First-principles data

- ZrHfC (R3m, #160): DFT (PBE) N(E) within ~0.2 eV of E_F 0.544 states/eV per atom, mean Fermi speed 3.733 10⁵ m/s
- alpha-elemental tin (Fd3̄m, #227), uniaxial [111] strain of -1%: DFT (PBE) mean atomic volume 37.1 Å3/atom [experiment: unstrained Sn (Fd-3m): volume 34.19 Å³/atom (diffraction)]
- phi-AgIn2 (I4/mcm), -1% biaxial strain in the (001) plane: DFT (PBEsol) N(E) within ~0.2 eV of E_F 0.390 states/eV per atom, isotropically averaged Drude plasma energy 8.132 eV, Drude ħω_p (ab-plane component) 8.296 eV, Drude plasma energy ħω_p along the c axis 7.792 eV, orientation-averaged ρλ product 9.335 10⁻¹⁶ Ω m², in-plane ρ_0 × λ (⊥ c) 9.053 10⁻¹⁶ Ω m²
- ε-tantalum(III) nitride (P6̄2m, #189), under 9 GPa: DFT (PBEsol) calculated bandgap energy 0.00 eV [experiment: TaN (ε, hexagonal, P-62m) at ambient pressure: band gap 0 eV (a metal, no gap)]
- CsRb₃I₄ (Pm3̄m, #221): PET-OMAD-S (machine-learned potential) isotropic shear modulus μ (Hill approximation) 4.45 GPa, Young's modulus E in the Hill approximation 11.50 GPa, ω_max(Γ) of the simulation cell 78.59 cm⁻¹, mixing energy relative to RbI and CsI in the Fm3̄m structure 5.795 meV atom⁻¹, ν (Hill average) 0.292, longitudinal sound speed in the polycrystalline material 2.027 km s⁻¹
- K₃OI (Pm3̄m, #221), under 4 GPa: HSE06 hybrid DFT calculated bandgap energy 2.74 eV
- matlockite-type BaFBr (P4/nmm): HSE06@PBE calculated E_g (direct) 5.988 eV [experiment: band gap 8.3 eV (excitation spectrum threshold)]
- AgInSn (R3m): PET-MAD-S 1.6 (machine-learned potential) mean atomic volume 23.1 Å3/atom
- cubic zirconium(IV) carbide, uniaxial [110] strain of +1.5%: DFT (PBEsol) λ_ep 0.174, electron mean free path at 300 K 21.31 nm
- hexagonal LiO (P63/mmc): GLLB-SC calculated bandgap energy 4.41 eV [experiment: optical gap 3.0 eV (powder, 295 K, UV/Vis diffuse reflectance)]
- CsCl-type ScRu: r2SCAN meta-GGA N(E) within ~0.2 eV of E_F 0.793 states/eV per atom, mean Fermi speed 5.914 10⁵ m/s, isotropically averaged Drude plasma energy 7.603 eV, orientation-averaged ρλ product 6.505 10⁻¹⁶ Ω m²
- Hf2CO (R-3m): MACE-MPA-0 (machine-learned potential) mean atomic volume 12.2 Å3/atom
- HfV₃N₄ (P4/mmm, #123): r2SCAN meta-GGA lowest zone-center optical phonon frequency (negative if imaginary) -139.9 cm⁻¹
- Ta₂RhCu (I4/mmm, #139): DFT (PBEsol) N(E) within ~0.2 eV of E_F 0.808 states/eV per atom, mean Fermi speed 4.555 10⁵ m/s, isotropic shear modulus μ (Hill approximation) 57.20 GPa, Young's modulus E in the Hill approximation 158.3 GPa, elastic stiffness constant C11 255.7 GPa, elastic stiffness constant C12 240.7 GPa
- TaWC (P3m1, #156): PET-MAD-S 1.6 (machine-learned potential) E_form -0.39 eV per atom
- TiMoN₂ (P6̄m2, #187), using the HfMoN₂ cell parameters: r2SCAN meta-GGA (remark: doubtful) phonon contribution to the basal-plane electrical resistivity at 300 K 194.5 μΩ·cm, c-axis resistivity due to electron-phonon scattering at 300 K 266.7 μΩ·cm, λ_ep 2.076, electron mean free path at 300 K 0.780 nm